First-principles data

| Formula | Space group | System | Theory | Remark | Result | experiment |
|---|---|---|---|---|---|---|
| GeHf₂O₆ | #21 | - | PBE | - | distance from germanium to the furthest atom in its first coordination sphere 1.756 Å | - |
| CaP₂Pd₂ | #139 | - | PBEsol | - | DOS within ~0.2 eV of EF 0.360 states/eV per atom | - |
| ordered Zr₀.₇₅Hf₀.₂₅O₂ | #115 | - | PBE | doubtful | hole effective mass (harmonic mean over directions) 1.623 m_e | - |
| CdO | F-43m | +0.75% biaxial strain in the (001) plane | LAK | doubtful: the differences between the cells may be largely numerical noise or rounding; without LO-TO splitting | highest optical phonon frequency at Γ 343 cm⁻¹ | unstrained CdO (rocksalt, Fm-3m): highest zone-centre phonon = 262 cm⁻¹ (infrared measurements) |
| ordered Ga₀.₂₅Al₀.₇₅As | #38 | -2.4% (100) biaxial strain | PBEsol | - | unit-cell edge length a 4.084 Å; b-axis length 7.838 Å; cell parameter along the c axis 11.07 Å; density ρ 4.221 g/cc; mean nearest-neighbour distance 2.421 Å; minimum distance from As to its nearest neighbors 2.419 Å | - |
| Al₂LaO₆Y | #155 | uniaxial strain ε = +1.2% along [112̄0] | r²SCAN+D3(BJ) | doubtful: the cells may differ in a second way, such as a distortion that only some of them made, so their differences needn't come from the stated change | hole effective mass (harmonic mean over directions) 1.074 m_e; energy difference ΔE with respect to the unstrained lattice 1.003 meV/atom | - |
| BrClH₄MnO₂ | #8 | uniaxial strain ε = +0.5% along [010] | PBE | - | total magnetic moment per atom 0.6 μ_B/atom | - |
| Br₄CsFe | #123 | - | r²SCAN | - | formation energy -1.2 eV per atom | - |
| Ba₅Fe₂O₁₄V₃ | #164 | - | PBE+U | - | volume 15 A^3/atom | - |
| BaClF | #129 | (100)-plane biaxial strain: -1.5%, cell clamped out of plane | GLLB-SC | - | hole effective mass (harmonic mean over directions) 1.665 m_e | - |
| columbite O₂Ti | - | - | PBE | - | static dielectric constant 82 | O2Ti (phase not stated): static permittivity = 85 (at 1 MHz) |
| A15 AuTa₃ | #223 | - | optB88-vdW | - | calculated electronic band gap 0.0 eV | band gap = 0 eV (A15, a metal, no gap) |
| SnSSe | - | sheet, +1.5% biaxial strain in its plane | PBE+SOC | doubtful | hole effective mass (harmonic mean over directions) 0.344 m_e | - |
| Ga4P3As | Amm2 | - | PBE | - | formation energy -0.4 eV per atom | - |
| CaO₆Pb₂Sr | #44 | - | LDA | - | calculated electronic band gap 0.6 eV | - |
| Ag₂HIO | #62 | - | PBE+D3(BJ) | doubtful: it includes the strain energy of another functional's geometry | formation energy -0.4 eV per atom | - |
| AgCl₃K₂ | #164 | - | PET-MAD-S 1.6 (machine-learned potential) | - | formation energy -1.7 eV per atom | - |
| Al₃InMg₃O₁₂Sc₂ | #8 | +1.5% (001) biaxial strain | PET-OMat-S (machine-learned potential) | - | energy difference ΔE with respect to the unstrained lattice 4.161 meV/atom; mean in-plane stress σ∥ (positive = tensile) 3.880 GPa | - |
| F₃N₃Sb₄ | #12 | under 3 GPa pressure | LDA | - | volume 14 A^3/atom | - |
| cubic perovskite FeO₃Sr | #221 | - | PBEsol | - | compression modulus 171 GPa | bulk modulus = 146 GPa |
| alpha-B | - | uniaxial strain ε = +1.5% along [11̄00] | HSE06@PBE | - | calculated Eg (direct) 2.602 eV | B (amorphous): smallest direct gap = 2.08 eV (298 K, onset of direct absorption, tentative assignment, 0.37 um film, optical absorption) |
| LaO₆Y₃ | #8 | uniaxial strain ε = +1.6% along [001] | PBEsol | - | energy difference ΔE with respect to the unstrained lattice 0.608 meV/atom; tension-positive uniaxial stress 0.951 GPa | - |
| CoRu | #221 | - | PBE | - | DOS within ~0.2 eV of EF 1.745 states/eV per atom; Fermi-surface average of vF 3.168 10⁵ m/s; spin polarization ratio near the Fermi energy -43.93 %; maximum site-projected spin moment 1.421 μ_B | - |
| willemite-II Si3N4 | I-43d | at 16 GPa | r²SCAN | - | volume 9 A^3/atom | Si3N4 (P63/m) at ambient pressure: volume = 10.39 Å³/atom (150 K, diffraction) |
| CoNi₆Pt₇ | #12 | - | EAM (force field) | - | volume 13 A^3/atom | - |
| tetragonal Fe2As | P4/nmm | - | PBEsol | - | total magnetic moment per atom 1.1 μ_B/atom | - |
| O₆PbSrZr₂ | #38 | in the BaSrZr₂O₆ lattice | PBE | - | mean nearest-neighbour distance 2.141 Å; ⟨dNN⟩ (Pb site, 12-fold coordination) 3.011 Å | - |
| GaN | #187 | - | GFN1-xTB (tight binding) | - | volume 12 A^3/atom | GaN (P63mc): volume = 11.52 Å³/atom (diffraction) |
| BiGaRu₃Y | #187 | - | r²SCAN | - | calculated electronic band gap 0.0 eV | - |
| ordered Ta₀.₅Nb₀.₅Sb | #1 | P1 atomic arrangement with 69% mixed pairs | PBEsol | - | formation energy -0.1 eV per atom | - |
| CuHf₂Ni | #38 | +0.5% (001) biaxial strain | PBEsol | - | volume 16 A^3/atom | - |
| AsNaSSe | #160 | - | PBE | without LO-TO splitting | highest optical phonon frequency at Γ 255 cm⁻¹ | - |